First-principles data

[r2SCAN meta-GGA] cubic CaB6 (space group Pm-3m): ρ = 2.461 g/cm3, ⟨dNN⟩ = 1.867 Å, a-axis length = 4.137 Å, average nearest-neighbor distance at the 24-coordinate Ca site = 3.042 Å [lab value: density = 2.43 g/cm³ (D2_1), a = 4.144 Å (CaB6 type)]
[PET-OMat-S+D3(BJ) (machine-learned potential)] AlSbO4 (space group P3121): volume per atom = 15.1 A^3/atom
[PBE+U] tetragonal Sr3Co2O5F2 (space group I4/mmm): net spin moment = 0.33 Bohr magnetons per atom
[DFT (PBE)] cubic AgZnH3 (space group Pm-3m): volume per atom = 9.8 A^3/atom
[PBE+D3(BJ)] trigonal Hf3S4Se2 (space group P-3m1), +1% biaxial strain in the (0001) plane: volume per atom = 22.8 A^3/atom
[DFT (PBE)] TiSiC2 (space group P63mc), at 12 GPa: a-axis length = 3.184 Å, unit-cell edge length c = 10.14 Å, ρ = 3.731 g/cm3, ⟨dNN⟩ = 1.889 Å, d_min(C–first shell) = 1.852 Å, longest C–neighbour distance in the first coordination sphere = 2.076 Å
[RPBE] tetragonal KMgP (space group P4/nmm): B0 = 26 GPa
[EAM (force field)] orthorhombic Fe2Co3Pt (space group Cmmm): G_VRH = 77.82 GPa, Hill-averaged Young's modulus = 209.4 GPa, ν_VRH = 0.345, longitudinal sound speed in the polycrystalline material = 5.306 km s⁻¹, isotropic aggregate VS = 2.579 km s⁻¹, Debye temperature from elastic wave velocities = 382.9 K
[DFT (PBEsol)] full-Heusler NbFe2Al (space group Fm-3m), -1.5% biaxial strain in the (001) plane: lowest optical-branch frequency at the BZ center (negative for an imaginary mode) = 238.6 cm⁻¹
[DFT (PBE)] orthorhombic FeNiAl5 (space group Amm2): net spin moment = 0.00 Bohr magnetons per atom
[PET-MAD-S 1.6+D3(BJ) (machine-learned potential)] 1T-HfSe2 (space group P-3m1), +1.6% uniaxial strain along [11-20], other dimensions held: lowest optical-branch frequency at the BZ center (negative for an imaginary mode) = 109.5 cm⁻¹
[AM05] cubic Hf (space group Fm-3m): volume per atom = 21.6 A^3/atom [lab value: Hf (P63/mmc): volume = 22.38 Å³/atom (diffraction)]
[DFT-LDA] tetragonal TaMoC2 (space group P4/mmm): near-Fermi-level density of states (DOS, window half-width ≈ 0.2 eV) = 0.456 states/eV per atom, mean Fermi speed = 6.902 10⁵ m/s
[DFT (PBEsol)] cubic MgIr2O4 (space group Fd-3m): ρ = 9.673 g/cm3, ⟨dNN⟩ = 2.051 Å, a-axis length = 8.659 Å, average nearest-neighbor distance at the 6-coordinate Ir site = 2.072 Å
[DFT (PBEsol)] L12 Pt3In (space group Pm-3m): volume per atom = 15.9 A^3/atom [lab value: volume = 15.86 Å³/atom (diffraction)]
[DFT (PBEsol)] MnSe (space group P63/mmc), +1% biaxial strain in the (10-10) plane: volume per atom = 17.9 A^3/atom [lab value: unstrained MnSe (P63mc): volume = 24.70 Å³/atom (diffraction)]